First-principles data

[DFT-LDA] 3R-MoSe2, under uniaxial strain of +0.5% in the [1-100] direction (remark: without LO-TO splitting): highest phonon wavenumber at q = 0 (without LO–TO splitting) = 347 cm⁻¹ [measured: MoSe2 (bilayer, P63/mmc): highest zone-centre phonon 354 cm⁻¹ (few layers, 2 layers, 4 K, near-resonant Raman)]
[PET-OMAD-S (machine-learned potential)] trigonal ordered Mg0.5Hg0.5S (P3m1, no. 156) (remark: without LO-TO splitting): highest phonon wavenumber at q = 0 (without LO–TO splitting) = 347 cm⁻¹
[HSE06+D3(BJ)] orthorhombic ordered MgCl1.5Br0.5 (Pmm2, no. 25) (remark: without LO-TO splitting): highest phonon wavenumber at q = 0 (without LO–TO splitting) = 396 cm⁻¹
[GGA-PBEsol] TlSbF4 (C2), +1% biaxial strain in the (001) plane (remark: doubtful: it relaxed to a cell whose proportions differ from the given one's by over 8%; without LO-TO splitting): highest phonon wavenumber at q = 0 (without LO–TO splitting) = 478 cm⁻¹